First-principles data

PBEsol predicts that L11 NiCu has a bulk modulus B of 199 GPa.

PET-OMAD-S (machine-learned potential) predicts that fluorite-type PtSn2 (Fm-3m) has a bulk modulus B of 93 GPa.

PET-OMAD-S (machine-learned potential) gives CsRb3H4 (Pm-3m) a bulk modulus B of 8 GPa.

PET-OMAD-S (machine-learned potential) predicts that tripotassium antimonide (P63/mmc) has a bulk modulus B of 12 GPa.

PET-OMat-S (machine-learned potential) predicts that NaLi7Se4 (P-43m) has a bulk modulus B of 32 GPa.

PBEsol predicts that half-Heusler titanium cobalt antimonide has a bulk modulus B of 157 GPa.

PBEsol predicts that rhombohedral elemental antimony (R-3m) has a bulk modulus B of 45 GPa. As measured, it has a bulk modulus of 40.43 GPa (298 K, isothermal).

PBEsol gives zinc(II) oxide (F-43m) (+2% (111) biaxial strain) a bulk modulus B of 132 GPa. In experiments on unstrained ZnO (hexagonal, P63mc), the bulk modulus is 143.5 GPa (single crystal, 293 K, Reuss value from single-crystal elastic constants).

PBEsol predicts that zircon lutetium vanadate (at a pressure of 3 GPa) has a bulk modulus B of 162 GPa. Experimentally, LuVO4 (I41/amd) has a bulk modulus of 147 GPa (powder, high-pressure X-ray diffraction in methanol-ethanol).

PBEsol predicts that CsCl-type ZrZn has a bulk modulus B of 119 GPa.

LDA gives IrCuAl2 (P4/mmm) a bulk modulus B of 192 GPa.

PBEsol predicts that RuAl2 (I4/mmm) has a bulk modulus B of 179 GPa.